H4NF [P63mc], +1% biaxial strain in the (0001) plane, other dimensions held by DFT-PBEsol (remark: doubtful) -> hole mass (harmonic mean over directions) 5.778 m_e
O8SiSnTi2 [Pmmm, #47] by DFT (r2SCAN) -> longest distance from O to its first shell of neighbours 2.080 Å
FePd [Pm-3m, #221] by DFT (r2SCAN) (remark: not the ground state; doubtful: it includes the strain energy of another functional's geometry) -> energy of formation 0.00 eV per atom
hexagonal CdTe by DFT-PBE -> hole mass (harmonic mean over directions) 0.172 m_e [experiment: CdTe (zincblende, F-43m): hole mass 0.63 m_e (300 K)]
LiNa5S6 [Amm2, #38], +2.4% biaxial strain in the (010) plane, other dimensions held by WC -> hole mass (harmonic mean over directions) 0.981 m_e, energy relative to the unstrained cell 5.538 meV/atom, mean in-plane stress, positive in tension 1.624 GPa
AsCdO6V [P-1, #2] by DFT (LDA) -> calculated smallest direct gap 1.404 eV
HfO9Sr3Ti2 [P-3m1, #164] by DFT (r2SCAN) (remark: doubtful) -> hole mass (harmonic mean over directions) 1.193 m_e
Hf2Rh [I4/mcm, #140] by DFT (LDA) (remark: doubtful: it includes the strain energy of another functional's geometry) -> energy of formation -0.56 eV per atom [experiment: Hf2Rh (Fd-3m): formation enthalpy -201 kJ/mol (give or take 0.016)]
CuCo2 [P-3m1] by DFT-PBEsol (remark: doubtful) -> density of states within about 0.2 eV of the Fermi level 0.753 states/eV per atom, spin polarisation near the Fermi level -56.84 %
BGaP2 [P3m1, #156], +1.6% biaxial strain in the (0001) plane, other dimensions held by HSE06@PBE -> calculated band gap 1.18 eV
Li5PS4Cl2 [Amm2], +1% biaxial strain in the (001) plane, other dimensions held by DFT (r2SCAN) -> mean distance to the nearest neighbour 2.227 Å, shortest distance from S to its first shell of neighbours 2.051 Å, longest distance from S to its first shell of neighbours 2.053 Å
AcN [P63mc, #186] by DFT-PBEsol -> volume 24.2 Å³ per atom
HgPSe2 [R-3m, #166] by DFT-PBE -> density of states within about 0.2 eV of the Fermi level 0.509 states/eV per atom, mean Fermi velocity 6.478 10⁵ m/s
WC-type MoN [P-6m2, #187] by MACE-MPA-0 (machine-learned potential) -> energy of formation -0.39 eV per atom [experiment: MoN (phase not stated): formation enthalpy -70 kJ/mol]
CdO6Ta2 [P42/mnm, #136] by DFT-PBEsol -> energy of formation -2.50 eV per atom
CGeO4 [F-43m, #216] by DFT-PBEsol -> static permittivity 6.6
BeZnS2 [R3m], +1% biaxial strain in the (0001) plane by PBE+U -> hole mass (harmonic mean over directions) 0.484 m_e, energy relative to the unstrained cell 1.596 meV/atom, mean in-plane stress, positive in tension 1.623 GPa
SrCaCd4P4 [C2/m] by DFT (r2SCAN) -> hole mass (harmonic mean over directions) 0.211 m_e
CeTe [Fm-3m] by DFT-PBEsol -> lattice constant a 6.233 Å, density 7.345 g/cm³, mean distance to the nearest neighbour 3.116 Å, shortest distance from Ce to its first shell of neighbours 3.116 Å, longest distance from Ce to its first shell of neighbours 3.116 Å [experiment: a = 6.346 Å (NaCl type)]
AlB2N3 [Cm, #8], -1.2% biaxial strain in the (001) plane by DFT (LDA) -> volume 8.7 Å³ per atom
Fe3GeMn3Sn [P-6m2, #187], at 10 GPa by DFT (LDA) -> calculated band gap 0.00 eV
AlAs3Sb2 [I-4m2, #119] by DFT-PBE -> energy of formation 0.08 eV per atom
AlGa3P3Sb [P3m1, #156] by DFT (LDA) (remark: without LO-TO splitting) -> top optical phonon 453 cm⁻¹
hexagonal diamond Si [P63/mmc, #194] by DFT-PBEsol -> volume 20.1 Å³ per atom [experiment: Si (Fd-3m): volume 20.02 Å³/atom (diffraction)]